Computed values

1. monoclinic Nb3MoS8 [Cm], biaxial ε∥ = -1.2%, (100) plane: DFT-LDA density of states N(E) averaged over approximately EF ± 0.4 eV 0.513 states/eV per atom
2. monoclinic HfGeSi2O8 [Pm], ε_biax = +3% in the (010) plane, all other strains zero: GGA-PBEsol hole effective mass (harmonic mean over directions) 1.740 m0, strain energy Es 25.59 meV per atom, direction-averaged in-plane stress σip (positive for tension) 13.69 GPa
3. In3P2Sb [Imm2], +2.25% shear strain between [010] and [100]: GGA-PBEsol strain energy Es 0.794 meV per atom, shear stress τ 0.402 GPa
4. cubic Fe7Co [Im-3m]: GGA-PBE density of states N(E) averaged over approximately EF ± 0.2 eV 0.739 states/eV per atom, spin polarization near the Fermi level 25.82 %, max. atomic spin moment ms 2.442 Bohr magnetons
5. beta-HgS [F-43m]: GGA-PBE (remark: without LO-TO splitting) highest-frequency Γ mode without LO–TO splitting 157 cm-1 [expt.: HgS (F-43m): highest zone-centre phonon 177 cm⁻¹ (film, optical spectra)]
6. YInN2 [R-3m]: GGA-PBE electron effective mass m* 0.17 m0
7. hexagonal HgZnTe2 [P63mc]: PBE0 (remark: doubtful: differences from other cells or methods may come from unequal k-meshes, smearings or other settings) calculated minimum vertical band gap 1.326 eV
8. rhombohedral TaCr3Si4 [R3]: revPBE density of states N(E) averaged over approximately EF ± 0.2 eV 0.909 states/eV per atom
9. AlB5N3P3 [P3m1]: GGA-PBE (remark: doubtful: it includes the strain energy of another functional's geometry) enthalpy of formation 0.01 eV atom⁻¹
10. hexagonal Zr3MoN4 [P-6m2]: GGA-PBE volume per atom 11.6 Å3/atom
11. NbAl2 [I4/mmm]: GGA-PBE softest optical mode frequency at q = 0 (negative if unstable) 216.0 cm-1
12. tetragonal Ta2Nb2CN3 [P4/mmm]: LDA (VWN) density of states N(E) averaged over approximately EF ± 0.2 eV 0.477 states/eV per atom
13. tetragonal Cd4SeTe3 [P-4m2]: MACE-MPA-0 (machine-learned potential) isotropic shear modulus μ (Hill approximation) 12.02 GPa, aggregate Young's modulus Y (VRH) 32.30 GPa, second-order elastic constant C11 54.60 GPa, second-order elastic constant C12 18.14 GPa, second-order elastic constant C13 29.80 GPa, second-order elastic constant C33 44.53 GPa
14. monoclinic In3GaSb2Bi2 [Cm]: GGA-PBEsol (remark: doubtful) density of states N(E) averaged over approximately EF ± 0.2 eV 0.051 states/eV per atom
15. tetragonal LuCo2F8 [I-42m]: PBE+U a 4.847 angstrom, unit-cell parameter c 11.06 angstrom
16. perovskite LuCrO3, P = 9 GPa: LDA+U (remark: not the ground state) max. atomic spin moment ms 2.807 Bohr magnetons [expt.: LuCrO3 (orthorhombic perovskite (GdFeO3 type), Pnma) at ambient pressure: ordered moment 2.76 μB (for Cr, 1.5 K, neutron powder diffraction)]
17. alpha-CsCl [Pm-3m]: GGA-PBE (remark: without LO-TO splitting) highest-frequency Γ mode without LO–TO splitting 77 cm-1 [expt.: CsCl (Pm-3m): highest zone-centre phonon 101 cm⁻¹ (film, far-infrared transmission)]
18. orthorhombic In2AlAsSb2 [Imm2], P = 1.5 GPa: GGA-PBE volume per atom 30.7 Å3/atom
19. 3C-Ag: rSCAN ⟨vF⟩ 14.65 10⁵ m/s
20. tetragonal Sr2TiRuO6 [P4/mmm], uniaxial [100] strain of +3%: SevenNet-l3i5 (machine-learned potential) volume per atom 12.5 Å3/atom
21. Ge2SSe, sheet, +2.4% biaxial strain in its plane: GGA-PBEsol (remark: doubtful) electron effective mass m* 0.23 m0
22. tetragonal GaAl2 [I4/mmm], uniaxial [100] strain of -0.8%: SCAN (remark: doubtful: the k-mesh, or the interpolation on it, may be too coarse) density of states N(E) averaged over approximately EF ± 0.2 eV 0.329 states/eV per atom, ⟨vF⟩ 13.75 10⁵ m/s
23. rhombohedral TiV3O6 [R3]: GGA-PBEsol theoretical density 5.090 g/cm³, mean nearest-neighbour distance 1.950 angstrom, a 4.889 angstrom, unit-cell parameter c 14.03 angstrom, ⟨d⟩ from the V site to its 6 NNs 1.997 angstrom
24. tetragonal SnSi4Ge5 [I-4m2]: PET-MAD-S 1.6 (machine-learned potential) isotropic shear modulus μ (Hill approximation) 41.39 GPa, aggregate Young's modulus Y (VRH) 104.2 GPa, second-order elastic constant C11 132.1 GPa, second-order elastic constant C12 32.43 GPa, second-order elastic constant C13 51.35 GPa, second-order elastic constant C33 112.7 GPa
25. YGa2N3 [P3m1]: r²SCAN calculated minimum vertical band gap 1.790 eV
26. NaCl-type SnSe, uniaxial [001] strain of -1.5%: PET-OMat-S (machine-learned potential) strain energy Es 2.436 meV per atom, σ_uniaxial (tensile > 0) -1.919 GPa
27. Ga2InN3 [Immm]: SevenNet-0+D3(BJ) (machine-learned potential) (remark: without LO-TO splitting) highest-frequency Γ mode without LO–TO splitting 531 cm-1
28. rhombohedral GaAlB3N5 [R3m], biaxial ε∥ = +1.5%, (11-20) plane: DFT-LDA calculated minimum vertical band gap 3.071 eV
29. tetragonal PbSiS4 [I-4], P = 6 GPa: GGA-PBEsol ΔV/V0 -18.18 %
30. orthorhombic LaAlO3 [Imma], ε_biax = +3.6% in the (001) plane, all other strains zero: GGA-PBE calculated minimum vertical band gap 3.983 eV [expt.: unstrained LaAlO3 (R-3c): band gap 5.6 eV (single crystal, optical measurement)]
31. trigonal Sr2GeMnO6 [P-3m1]: PBEsol0 (remark: not the ground state) max. atomic spin moment ms 2.609 Bohr magnetons
32. monoclinic In2GeSiO7 [Cm]: GW (G0W0 from PBE) calculated energy band gap 4.37 eV